crystal & symmetry & case & method & remark & result & experiment \\
\hline
B2 FeRh & Pm-3m & - & r2SCAN & - & density of states within about 0.2 eV of the Fermi level 0.783 states/eV per atom; mean Fermi velocity 3.244 10⁵ m/s; spin polarisation near the Fermi level -80.65 %; largest spin moment on one atom 3.375 μB & ordered moment = 3.2 μB (CsCl type, for Fe, ferromagnetic phase, neutron diffraction) \\
cubic CdO (cadmium oxide) & F$\bar{4}$3m & +2% equibiaxial strain in (110), other strain components zero & PBE & - & energy relative to the unstrained cell 7.852 meV/atom; mean in-plane stress, positive in tension 3.696 GPa & - \\
fcc iridium & Fm$\bar{3}$m & - & LDA & - & density of states within about 0.2 eV of the Fermi level 0.912 states/eV per atom; mean Fermi velocity 7.930 10⁵ m/s & - \\
trigonal LaYO$_3$ (lanthanum yttrium oxide) & P3m1 & uniaxially strained by +1.5% along [0001] & LDA & without LO-TO splitting & highest zone-center phonon 508 cm⁻¹ & - \\
β-silver bismuth selenide & - & - & revPBE+D3(BJ) & - & formation energy -0.28 eV per atom & AgBiSe2 (P-3m1): formation enthalpy = -94.1 kJ/mol (298 K, EMF) \\
In3GaSe4 & - & sheet, +4.8% uniaxial strain in its plane, at right angles to a shortest lattice vector & MS2 & - & ionization energy 6.05 eV & - \\
orthorhombic Ta$_3$W$_2$ & Fmmm & uniaxially strained by -1% along [100] & r2SCAN & - & longest distance from W to its first shell of neighbours 3.246 Å; mean transverse strain 0.362 % & - \\
layered perovskite Ti$_3$La$_2$Li$_2$O$_{10}$ & - & (110) in-plane biaxial strain of +1% & PBEsol & - & volume 11.5 Å³ per atom & - \\
orthorhombic Ru$_2$Cl$_3$Br$_3$ & Amm2 & (001) in-plane biaxial strain of +1.6% & PBE & - & density of states within about 0.2 eV of the Fermi level 0.820 states/eV per atom & - \\
monoclinic InSc$_4$Y$_2$N$_7$ & Cm & ε = -2.25% along [100], all other strain components zero & LDA & - & hole mass (harmonic mean over directions) 0.512 m_e; energy relative to the unstrained cell 7.806 meV/atom; uniaxial stress, positive in tension -9.350 GPa & - \\
InI3 & - & sheet & PBEsol & - & formation energy -0.72 eV per atom & - \\
triclinic MnCuO$_2$ & P$\bar{1}$ & under 3 GPa pressure & r2SCAN & - & lattice constant a 2.860 Å; lattice constant b 3.082 Å; lattice constant c 5.872 Å; density 5.584 g/cm³; mean distance to the nearest neighbour 1.848 Å; shortest distance from O to its first shell of neighbours 1.825 Å & MnCuO2 (crednerite, C2/m) at ambient pressure: density = 5.3 g/cm³; MnCuO2 (triclinic distorted delafossite, C-1 setting, P-1): a = 5.575, b = 2.88, c = 5.893 Å (2 K, neutron powder diffraction, on the paper's own axes) \\